Mg3Ta2O8 (magnesium tantalum oxide) (I4_1/a, tetragonal) / r²SCAN / volume: 11 Å³ per atom
Ni6SbTe2 (I-4m2, tetragonal) / r2SCAN+rVV10 / density: 8.53 g/cm³ / energy above competing phases: 96 meV/atom / cohesive energy: 4.22 eV/atom / states at Fermi level: 0.56 per eV per atom
CsMoO2F3 (Imma, orthorhombic) / HSE06 / volume: 19 Å³ per atom [measured: volume 17.89 Å³/atom (diffraction)]
ordered ZnSn0.5Si0.5N2 (Pmn2_1, orthorhombic) / HSE06 / theoretical least direct gap: 2.54 eV
SrOsO3 (strontium osmium oxide) (Pnma, orthorhombic) / r²SCAN / largest atomic moment: 0.99 μB / magnetisation: 0.38 T / size of the spin polarisation at Fermi level: 90 % / lead of parallel spins over the best other order: 15 meV per magnetic atom
Lu-Cu-In compound LuCu4In (F-43m, cubic) / r²SCAN / formation energy: -0.3 eV per atom
CuSn2Sb3 (Cc), (13-1) surface / r2SCAN+rVV10 / surface energy: 0.6 J/m²
HgP2 (mercury phosphide) (P6_3/mmc, hexagonal) / optB86b-vdW / net magnetic moment: 0.0 μB per atom
SrPd (Pm-3m), spin-orbit: if heavy / r2SCAN with the coupling to phonons / Sommerfeld coefficient γ in r2SCAN, with any correction for spin-orbit coupling: 1.57 mJ/(mol K²)
Sn4SiS6 (Cc, monoclinic) / r2SCAN+rVV10 / theoretical least direct gap: 1.62 eV
HgIn4P4S (R3m, rhombohedral) / HSE06 / theoretical least direct gap: 1.13 eV
rhombohedral BiFeO3 (R3c, rhombohedral) / a learned potential, harmonic, on a structure that the potential relaxed and DFT didn't / lowest optical phonon at Γ (negative if imaginary) by a learned potential: 78 cm⁻¹ / highest phonon at Γ without the LO shift by a learned potential: 695 cm⁻¹ / lowest phonon among the waves that double the cell (negative if imaginary) by a learned potential: 53 cm⁻¹ / most imaginary phonon (negative, or 0 if there is none) by a learned potential: 0 cm⁻¹ / top of the phonon spectrum by a learned potential: 695 cm⁻¹ / mean phonon frequency by a learned potential: 303 cm⁻¹ [measured: highest zone-centre phonon 525 cm⁻¹ (rhombohedral R3c, bulk sample, E mode, Raman spectroscopy)]
Ga-Sn-Bi compound GaSn2Bi (R3m, rhombohedral), (10-11) facet / r2SCAN+rVV10 / surface energy: 0.8 J/m²
Fe-Ti-In compound Fe2TiIn (Fm-3m, cubic) / revTPSS / net magnetic moment: 0.2 μB per atom
Sc-Pt-Pb compound Sc5Pt2Pb (I4/mcm, tetragonal), without spin polarization / r²SCAN / density: 7.92 g/cm³ / cohesive energy: 5.19 eV/atom / states at Fermi level: 1.237 per eV per atom
CdGa4Sb4Se (R3m, rhombohedral) / r²SCAN / electronic permittivity by r2SCAN: 13.56